DFT results

When Sc2GaAl3N6 in Cm is calculated with DFT-PBE, the cell volume per atom is 9.8 Å³/atom.
We ran PBE+D3 on γ-cuprous iodide in F4̄3m and found that its cell volume per atom is 28.2 Å³/atom. Experimentally, it has a volume of 29.08 Å³/atom (diffraction).
We ran PET-OMat-S (machine-learned potential) on ordered Zr₀.₅Ti₀.₅O₂ in C2/m (+1.5% biaxial strain in the (010) plane) and found that its cell volume per atom is 13.9 Å³/atom.
When ordered InP₀.₅Sb₀.₅ in R3m (+1.5% uniaxial strain along [0001]) is calculated with DFT-r2SCAN, the cell volume per atom is 30.6 Å³/atom.
We ran DFT-r2SCAN on benitoite (BaTiSi₃O₉) (+1% biaxial strain in the (10-10) plane) and found that its cell volume per atom is 13.6 Å³/atom. Experimentally, unstrained BaTiSi3O9 (P-6c2) has a volume of 13.31 Å³/atom (diffraction).
We ran PET-OMAD-S (machine-learned potential) on In₂GaSb₃ in P3m1 and found that its cell volume per atom is 32.6 Å³/atom.
We ran PET-OMat-S (machine-learned potential) on WCoGe in P6̄2m (-2% biaxial strain in the (10-10) plane) and found that its cell volume per atom is 13.3 Å³/atom.
When ScSr₂TaO₆ in Pmm2 is calculated with MACE-MPA-0 (machine-learned potential), the cell volume per atom is 13.8 Å³/atom.
When SbGaAl₂N₄ in P3m1 is calculated with DFT-PBE, the cell volume per atom is 12.8 Å³/atom.
We ran PET-OMat-S (machine-learned potential) on PtCoSi2 in Pmc21 and found that its cell volume per atom is 13.5 Å³/atom.
When Fe₄Ni in Fmmm (-2% biaxial strain in the (001) plane) is calculated with EAM (force field), the cell volume per atom is 11.2 Å³/atom.
When fcc titanium is calculated with DFT-PBEsol, the cell volume per atom is 16.7 Å³/atom. In experiments on Ti (P63/mmc), the volume is 17.66 Å³/atom (diffraction).
When In2Ga3AlN6 in Cm (+1.2% biaxial strain in the (100) plane) is calculated with GFN1-xTB (tight binding), the cell volume per atom is 14.3 Å³/atom.
When YTaO4 in P21 is calculated with MACE-MPA-0 (machine-learned potential), the cell volume per atom is 12.3 Å³/atom. In experiments on YTaO4 (P2/c), the volume is 12.22 Å³/atom (diffraction).
When BaCa2F6 in P-3m1 (P-3m1 order with 33% unlike pairs) is calculated with DFT-PBEsol, the cell volume per atom is 15.3 Å³/atom.
We ran DFT-PBEsol on ordered Ta₀.₂Nb₀.₈N in P6̄m2 (+1% biaxial strain in the (0001) plane) and found that its cell volume per atom is 10.8 Å³/atom.
When InGaAsSb in Cm is calculated with MACE-MPA-0 (machine-learned potential), the cell volume per atom is 29.8 Å³/atom.
We ran DFT-PBE on wurtzite GaAs in P63mc and found that its cell volume per atom is 24.0 Å³/atom. Measurements on GaAs (F-43m) find a volume of 22.59 Å³/atom (diffraction).
We ran DFT-PBE on CuAlMo₂O₈ in P2 and found that its cell volume per atom is 10.6 Å³/atom.
When Cu₃Sn in P6₃/mmc is calculated with DFT (LDA), the cell volume per atom is 13.5 Å³/atom. In the lab, Cu3Sn (Cmcm) shows a volume of 14.29 Å³/atom (293 K, diffraction).
We ran DFT (LDA) on ordered Hf₀.₅Ti₀.₅S₂ in P3̄m1 and found that its cell volume per atom is 19.0 Å³/atom.
When Ga₂AlAs₃ in P6₃mc is calculated with DFT-PBE, the cell volume per atom is 23.7 Å³/atom.
When ordered Mg₀.₈₇₅Zn₀.₁₂₅O in Cmmm is calculated with PBE+U, the cell volume per atom is 9.7 Å³/atom.
We ran MACE-MPA-0 (machine-learned potential) on PtCoNi6 in P4/mmm and found that its cell volume per atom is 11.6 Å³/atom.
When TaSbO₅ in Amm2 (-2.4% uniaxial strain along [010]) is calculated with DFT-PBEsol, the cell volume per atom is 13.6 Å³/atom.
When CoSi (cobalt monosilicide) in P6₃/mmc (started as wurtzite) is calculated with DFT-PBEsol, the cell volume per atom is 14.5 Å³/atom.
When Co₃PtNi₃ in R3m (+1% uniaxial strain along [0001]) is calculated with PET-OMat-S (machine-learned potential), the cell volume per atom is 11.8 Å³/atom.
When Ni₂P₃O₁₀ in P2₁/m is calculated with PBE+U, the cell volume per atom is 11.7 Å³/atom.
We ran RPBE on ordered Hf₀.₂₅Zr₀.₇₅C in C2/m and found that its cell volume per atom is 13.1 Å³/atom.
When WMoN2 in Pmm2 is calculated with DFT-PBEsol, the cell volume per atom is 10.0 Å³/atom.
When InGaAl₂S₆ in R3 is calculated with DFT-PBE, the cell volume per atom is 19.1 Å³/atom.
We ran PET-OMat-S (machine-learned potential) on Ca2HfVO6 in P4/mmm and found that its cell volume per atom is 12.7 Å³/atom.